Simulation summary

We ran r2SCAN meta-GGA on the (01-12) surface of AgMgF3 [R-3c] and found that its surface energy σ is 0.64 J/m2. We ran r2SCAN meta-GGA on Ce4Ni3Ga [Pmm2, #25] (remark: the magnetic order is undecided) and found that its net spin moment is 0.54 μB/atom. We ran r2SCAN, against HSE06's band edges on an interstitial nitrogen atom in Bi3NbO7 [C222_1, #20] and found that its depth of the donor charge transition level from the CBM is 1.79 eV and its acceptor ionization energy is 1.41 eV. We ran an optimally tuned hybrid (PBE-based) on Ag2MoO4 (silver molybdate) [Fd-3m, #227] and found that its tuned SR EXX fraction is 41.1 % and its spatial spread of the Wannier orbital on which the hybrid functional is tuned is 0.74 Å². We ran r2SCAN meta-GGA on Ba3PdZn2 [C2/m, #12] and found that its shear modulus is 7 GPa and its Young's modulus is 19 GPa. When Hf4AlC2N [P6_3/mmc, #194] is calculated with r2SCAN meta-GGA, the E_f is -1.16 eV atom⁻¹. In the lab, Cs2MnTe2 (Ibam) shows a volume of 43.20 Å³/atom (diffraction). We ran r2SCAN+rVV10 on Cs2MnTe2 [Ibam, #72] and found that its V/N is 42.8 Å^3/atom. We ran r2SCAN meta-GGA on Ag2ZnGeSe4 [I-4, #82] and found that its theoretical density is 5.60 g/cc, its E_hull (compound itself excluded from the hull) is -2 meV per atom and its cohesive energy (E_coh) is 3.05 eV atom⁻¹. We ran HSE06 hybrid DFT on Ag5GeO4 [P2_1/c, #14] and found that its computed Eg is 1.67 eV. When Ta5W [C2/m, #12] is calculated with DFT (PBEsol), the bulk modulus K is 223 GPa. When Y3GeN2(51-1) surface [C2/m, #12] is calculated with r2SCAN meta-GGA, the surface energy σ is 1.04 J/m2. We ran r2SCAN, against HSE06's band edges on an interstitial chlorine atom in monoclinic copper germanium sulfide and found that its depth of the donor charge transition level from the CBM is 0.79 eV, its acceptor ionization energy is 0.40 eV and its ionisation energy of the defect's deepest level with respect to the closer band edge is 0.40 eV.